When Mg$_{5}$Pt$_{11}$Ge$_{2}$ (space group P4/mmm, no. 123) is calculated with r2SCAN, the calculated energy band gap is 0.00 eV.

We ran HSE06 on Ge$_{7}$PoO$_{16}$ (space group P2, no. 3) and found that its calculated energy band gap is 4.36 eV.

When ZrTi2O6 (space group Pbcn) is calculated with r2SCAN, the calculated energy band gap is 3.62 eV.

When CsPt$_{2}$Se$_{3}$ (space group R$\bar{3}$m, no. 166) is calculated with HSE06, the calculated energy band gap is 1.76 eV.

We ran r2SCAN0 on BaPd$_{7}$ClF$_{15}$ (space group R3, no. 146) and found that its calculated energy band gap is 3.83 eV.

Experiment gives Pb2WO5 (C2/m) a band gap of 3.9 eV (powder, UV/Vis reflectance absorption edge). When Pb$_{2}$WO$_{5}$ (space group C2/m, no. 12) is calculated with HSE06, the calculated energy band gap is 3.99 eV.

We ran r2SCAN+rVV10 on HfCoP (space group Pnma, no. 62) and found that its calculated energy band gap is 0.00 eV.

When Ca$_{3}$Te$_{2}$Se (space group P6$_{3}$/mmc, no. 194) is calculated with HSE06, the calculated energy band gap is 2.43 eV.

When PdAl$_{4}$F$_{15}$ (space group C2, no. 5) is calculated with HSE06, the calculated energy band gap is 2.29 eV.

We ran r2SCAN+rVV10 on NaGa$_{5}$S$_{8}$ (space group P$\bar{4}$2m, no. 111) and found that its calculated energy band gap is 2.01 eV.

We ran HSE06 on Bi$_{3}$GeVMoO$_{12}$ (space group P1, no. 1) and found that its calculated energy band gap is 3.16 eV.

When ordered Mg$_{0.5}$Hg$_{0.5}$SnAs$_{2}$ (space group I$\bar{4}$, no. 82) is calculated with HSE06, the calculated energy band gap is 0.46 eV.